Calculated properties

MgTe [F-43m], -4.5% uniaxial strain along [111]
functional: mBJ
onset of the high-absorption region (α ≥ 10/μm): 4.277 eV
589 nm reflectivity: 16.04 %
RI at 589 nm: 2.336
k at 589 nm: 0.000
RI at 193 nm: 2.224
k at 193 nm: 2.072

high-pressure clinoenstatite (MgSiO3) [C2/c], -1% equibiaxial strain in (100)
functional: DD-RSH-CAM
onset of the high-absorption region (α ≥ 10/μm): 10.42 eV
589 nm reflectivity: 4.599 %
RI at 589 nm: 1.546
k at 589 nm: 0.000
RI at 193 nm: 1.619
k at 193 nm: 0.000
measured: unstrained MgSiO3 (enstatite): refractive index = 1.66 (at 589 nm, single listed value)

Cl6 Fr2 Te1 [Fm-3m]
functional: CAM-B3LYP
onset of the high-absorption region (α ≥ 10/μm): 6.334 eV
589 nm reflectivity: 7.694 %
RI at 589 nm: 1.768
k at 589 nm: 0.000
RI at 193 nm: 2.714
k at 193 nm: 0.315

As3 P1 Ru2 [Pm]
functional: HSE06
onset of the high-absorption region (α ≥ 10/μm): 1.863 eV
589 nm reflectivity: 45.32 %
RI at 589 nm: 4.895
k at 589 nm: 1.029
RI at 193 nm: 2.157
k at 193 nm: 3.180

Hf2SnS4Se2 [P3m1], -0.75% biaxial strain in the (0001) plane
functional: r²SCAN+D3(BJ)
onset of the high-absorption region (α ≥ 10/μm): 2.120 eV
589 nm reflectivity: 34.27 %
RI at 589 nm: 3.768
k at 589 nm: 0.441
RI at 193 nm: 2.584
k at 193 nm: 1.847

SbInO3 [Cm]
functional: DSH
remark: doubtful: the result may have an error that comes from the set-up or the analysis
onset of the high-absorption region (α ≥ 10/μm): 6.535 eV
589 nm reflectivity: 9.302 %
RI at 589 nm: 1.878
RI at 193 nm: 2.687
k at 193 nm: 0.028

Al6 As1 N1 P4 [P3m1], 8 GPa
functional: MS1
onset of the high-absorption region (α ≥ 10/μm): 3.845 eV
589 nm reflectivity: 23.93 %
RI at 589 nm: 2.914
k at 589 nm: 0.059
RI at 193 nm: 2.074
k at 193 nm: 2.810

gamma-Ge3N4, -0.8% equibiaxial strain in (110)
functional: PBEsol
onset of the high-absorption region (α ≥ 10/μm): 3.859 eV
589 nm reflectivity: 21.91 %
RI at 589 nm: 2.760
k at 589 nm: 0.003
RI at 193 nm: 3.299
k at 193 nm: 1.358
measured: unstrained Ge3N4 (Fd-3m): refractive index = 2.4 (Brillouin scattering combined with laser ultrasonics)

YBiC3N6 [Cm]
functional: TASK
onset of the high-absorption region (α ≥ 10/μm): 3.368 eV
589 nm reflectivity: 16.26 %
RI at 589 nm: 2.352
k at 589 nm: 0.000
RI at 193 nm: 1.863
k at 193 nm: 1.209

moissanite-6H (SiC), strained +2.25% in shear between [1-100] and [11-20]
functional: HLE17
onset of the high-absorption region (α ≥ 10/μm): 5.369 eV
589 nm reflectivity: 19.12 %
RI at 589 nm: 2.554
k at 589 nm: 0.000
RI at 193 nm: 3.961
k at 193 nm: 0.893
measured: unstrained SiC (6H, P63mc): refractive index = 2.7

Ge3 Sr1 Te4 [Pm]
functional: r2SCAN
onset of the high-absorption region (α ≥ 10/μm): 1.156 eV
589 nm reflectivity: 46.45 %
RI at 589 nm: 4.083
k at 589 nm: 2.159
RI at 193 nm: 1.134
k at 193 nm: 1.945

VAsO5 [P4/nmm]
functional: r²SCAN+D3(BJ)
onset of the high-absorption region (α ≥ 10/μm): 2.970 eV
589 nm reflectivity: 18.06 %
RI at 589 nm: 2.478
k at 589 nm: 0.004
RI at 193 nm: 1.558
k at 193 nm: 1.182

Bi2 S3 [P2_1/m], constrained to the Bi2Se3 lattice
functional: HSE06
onset of the high-absorption region (α ≥ 10/μm): 2.470 eV
589 nm reflectivity: 33.97 %
RI at 589 nm: 3.790
k at 589 nm: 0.131
RI at 193 nm: 0.983
k at 193 nm: 1.591

Ag4 Hf2 S1 Se5 [Pm]
functional: PBEsol
onset of the high-absorption region (α ≥ 10/μm): 1.608 eV
589 nm reflectivity: 35.80 %
RI at 589 nm: 3.651
k at 589 nm: 1.057
RI at 193 nm: 1.844
k at 193 nm: 1.626

cubic perovskite KNbO3, uniaxial strain ∥ [001]: +1%
functional: PBEsol
onset of the high-absorption region (α ≥ 10/μm): 2.374 eV
589 nm reflectivity: 24.59 %
RI at 589 nm: 2.967
k at 589 nm: 0.031
RI at 193 nm: 1.731
measured: unstrained KNbO3 (amorphous): refractive index = 2.119 (barrier layer amorphised by He ion implantation, waveguide mode profiling)

S3 Sb2 [P2_1/m]
functional: rev-vdW-DF2
onset of the high-absorption region (α ≥ 10/μm): 1.408 eV
589 nm reflectivity: 51.30 %
RI at 589 nm: 4.901
k at 589 nm: 2.331
RI at 193 nm: 1.141
k at 193 nm: 1.809
measured: S3 Sb2 (Pnma): refractive index = 3.308 (at 1550 nm, crystalline state, ellipsometry)

Rh1 Sn1 Te1 [P2_1/c]
functional: r2SCAN
onset of the high-absorption region (α ≥ 10/μm): 0.983 eV
589 nm reflectivity: 50.31 %
RI at 589 nm: 4.641
k at 589 nm: 2.353
RI at 193 nm: 1.251
k at 193 nm: 2.236

Mg2Ge5ZnO8 [P4mm], at 2 GPa
functional: r²SCAN+rVV10
onset of the high-absorption region (α ≥ 10/μm): 2.952 eV
589 nm reflectivity: 21.81 %
RI at 589 nm: 2.743
RI at 193 nm: 1.679
k at 193 nm: 1.310

Ba1 Pb2 Te3 [P-3m1], -0.5% equibiaxial strain in (0001)
functional: r2SCAN
onset of the high-absorption region (α ≥ 10/μm): 2.176 eV
589 nm reflectivity: 43.61 %
RI at 589 nm: 4.872
k at 589 nm: 0.275
RI at 193 nm: 1.120
k at 193 nm: 1.141

Au2 Bi1 Cs4 P1 [Amm2], constrained to the Cs4Ag2PBi lattice
functional: PBEsol
onset of the high-absorption region (α ≥ 10/μm): 1.562 eV
589 nm reflectivity: 38.14 %
RI at 589 nm: 3.708
k at 589 nm: 1.345
RI at 193 nm: 1.114
k at 193 nm: 1.118

HfSeTe [I212121]
functional: TPSS
onset of the high-absorption region (α ≥ 10/μm): 2.030 eV
589 nm reflectivity: 28.99 %
RI at 589 nm: 3.233
k at 589 nm: 0.541
RI at 193 nm: 1.623
k at 193 nm: 1.092

Ca3 O12 Sr1 [C2]
functional: r²SCAN0
onset of the high-absorption region (α ≥ 10/μm): 6.695 eV
589 nm reflectivity: 6.036 %
RI at 589 nm: 1.651
k at 589 nm: 0.000
RI at 193 nm: 1.921
k at 193 nm: 0.082

Sb2STe2 [P2/m], -1% uniaxial strain along [010]
functional: r²SCAN+rVV10
onset of the high-absorption region (α ≥ 10/μm): 0.932 eV
589 nm reflectivity: 61.59 %
RI at 589 nm: 5.090
k at 589 nm: 3.991
RI at 193 nm: 1.013
k at 193 nm: 1.581

Ag1 Se8 Y5 [I-4], strained +2.25% in shear between [001] and [100]
functional: HSE12s
onset of the high-absorption region (α ≥ 10/μm): 2.996 eV
589 nm reflectivity: 26.64 %
RI at 589 nm: 3.134
k at 589 nm: 0.000
RI at 193 nm: 1.959
k at 193 nm: 2.003

I4 Si1 [I-43m]
functional: MGGAC
onset of the high-absorption region (α ≥ 10/μm): 4.607 eV
589 nm reflectivity: 7.909 %
RI at 589 nm: 1.782
k at 589 nm: 0.000
RI at 193 nm: 2.827
k at 193 nm: 0.872

In1 O8 Sc1 Se2 [P-3m1]
functional: DD-RSH-CAM
onset of the high-absorption region (α ≥ 10/μm): 6.175 eV
589 nm reflectivity: 6.726 %
RI at 589 nm: 1.700
k at 589 nm: 0.000
RI at 193 nm: 2.015
k at 193 nm: 0.141

Li1 O4 Tc1 [Cmcm], constrained to the LiMnO4 lattice
functional: PBEsol
onset of the high-absorption region (α ≥ 10/μm): 3.354 eV
589 nm reflectivity: 18.48 %
RI at 589 nm: 2.508
k at 589 nm: 0.000
RI at 193 nm: 2.020
k at 193 nm: 1.589

Br1 In1 Se1 [P3m1]
functional: OFR2
onset of the high-absorption region (α ≥ 10/μm): 2.590 eV
589 nm reflectivity: 24.43 %
RI at 589 nm: 2.950
k at 589 nm: 0.117
RI at 193 nm: 1.606
k at 193 nm: 1.706

I3 In1 Zn1 [C2/m]
functional: rev-vdW-DF2
onset of the high-absorption region (α ≥ 10/μm): 2.900 eV
589 nm reflectivity: 22.02 %
RI at 589 nm: 2.768
k at 589 nm: 0.000
RI at 193 nm: 1.697
k at 193 nm: 1.376

RbKNaBi [P63mc]
functional: r2SCAN
onset of the high-absorption region (α ≥ 10/μm): 1.750 eV
589 nm reflectivity: 38.35 %
RI at 589 nm: 3.281
k at 589 nm: 1.721
RI at 193 nm: 0.790
k at 193 nm: 0.801

4H-ZnS, -0.5% equibiaxial strain in (11-20)
functional: PBEsol
onset of the high-absorption region (α ≥ 10/μm): 3.648 eV
589 nm reflectivity: 22.14 %
RI at 589 nm: 2.778
k at 589 nm: 0.007
RI at 193 nm: 2.371
k at 193 nm: 2.200
measured: unstrained ZnS (phase not stated): refractive index = 2.36 (at 600 nm)

Cd1 Cu2 O2 Si1 Te2 [C2]
functional: PBEsol
onset of the high-absorption region (α ≥ 10/μm): 1.807 eV
589 nm reflectivity: 38.03 %
RI at 589 nm: 4.001
k at 589 nm: 0.903
RI at 193 nm: 1.592
k at 193 nm: 1.854